Computed values

Ta2Pt2SiGe [Pm]; MS1; density of states within about 0.2 eV of the Fermi level: 0.345 states/eV per atom
MgLuNi2P2 [P-3m1], on the lattice of MgLaNi2P2; HSE12s; density of states within about 0.2 eV of the Fermi level: 0.442 states/eV per atom
V3NiN [Pm-3m], on the lattice of V3PtN; LDA; density of states within about 0.2 eV of the Fermi level: 1.011 states/eV per atom; largest spin moment on one atom: 0.000 μB
FeNb2TeS5 [Cm]; optB88-vdW; density of states within about 0.2 eV of the Fermi level: 0.412 states/eV per atom; largest spin moment on one atom: 2.180 μB
SnSi8C [R3m]; LDA; density of states within about 0.2 eV of the Fermi level: 0.109 states/eV per atom
TaCo5Zn4 [P4/mmm], on the lattice of TaPd5Zn4; PBEsol; density of states within about 0.2 eV of the Fermi level: 1.463 states/eV per atom; spin polarisation near the Fermi level: -59.63 %; shear modulus (Hill average): 23.23 GPa; Young's modulus (Hill average): 60.86 GPa; elastic constant C11: 84.44 GPa; elastic constant C12: 50.76 GPa
Zr2PdCu [P4/mmm], +1% uniaxial strain along [110]; r2SCAN; density of states within about 0.2 eV of the Fermi level: 1.036 states/eV per atom; mean Fermi velocity: 3.348 10⁵ m/s; energy relative to the unstrained cell: 0.489 meV/atom; uniaxial stress, positive in tension: 0.779 GPa
Ni3Te4 [R-3m], at 20 GPa; PBEsol; density of states within about 0.2 eV of the Fermi level: 0.582 states/eV per atom
Sb2NaTe4 [P3m1]; HSE06; density of states within about 0.2 eV of the Fermi level: 0.350 states/eV per atom
HfZr3Ni2Ge2Si2 [Cm], at 5 GPa; OFR2; density of states within about 0.2 eV of the Fermi level: 0.562 states/eV per atom
RuCoPtPd [Pmmm]; PBEsol; density of states within about 0.2 eV of the Fermi level: 1.531 states/eV per atom; mean Fermi velocity: 3.027 10⁵ m/s; spin polarisation near the Fermi level: -9.37 %; largest spin moment on one atom: 1.574 μB; orbital moment of the most magnetic element: 0.040 μB
NbAuGa [P63/mmc]; HISS; density of states within about 0.2 eV of the Fermi level: 0.383 states/eV per atom
UCu2Si2 [P4/nmm], +3% biaxial strain in the (100) plane, other dimensions held; HSE06; density of states within about 0.2 eV of the Fermi level: 0.238 states/eV per atom; spin polarisation near the Fermi level: 23.47 %; largest spin moment on one atom: 2.052 μB [measured: unstrained UCu2Si2 (I4/mmm): ordered moment 2 μB (for U, neutron powder diffraction)]
Zr2MnCd [P4/mmm], at 7.5 GPa; AM05; density of states within about 0.2 eV of the Fermi level: 0.843 states/eV per atom; mean Fermi velocity: 3.193 10⁵ m/s
Ag3In2 [P-3m1]; r²SCAN+SOC; density of states within about 0.2 eV of the Fermi level: 0.252 states/eV per atom
V3B4 [Immm]; AM05; density of states within about 0.2 eV of the Fermi level: 0.409 states/eV per atom